Calculated properties

Compound	Symmetry	Method	Result	expt.
Cs1 O7 P2 Sb1	P1, triclinic	r2SCAN	crystal density 3.51 g/cm3; E_coh per atom 4.89 eV atom⁻¹	-
Cd1 Ge1 Li2 O4	I-42m, tetragonal	r2SCANh	net magnetic moment μ 0.00 μB/atom	-
Be1 Cl1 F1	I-4, tetragonal	HSE06	theoretical electronic band gap 7.76 eV	-
Cr1 Ni1 Si1	Pnma, orthorhombic	r2SCAN	atomic volume 12.3 Å3/atom	-
Cs2CuMnCl6	C2/m	r2SCAN	crystal density 3.53 g/cm3; E_coh per atom 3.31 eV atom⁻¹	-
Co1 La1 Si1	I4_1md, tetragonal	PBE	atomic volume 20.2 Å3/atom	-
Bi2MoO6	I-42m	HSE06	theoretical electronic band gap 3.90 eV	Bi2MoO6 (orthorhombic gamma (Aurivillius), Pca21): band gap = 2.64 eV (powder, UV-visible diffuse reflectance)
NbOF3	I4	r2SCAN+rVV10	crystal density 4.11 g/cm3; formation energy with respect to competing phases 32 meV atom⁻¹; E_coh per atom 5.71 eV atom⁻¹	-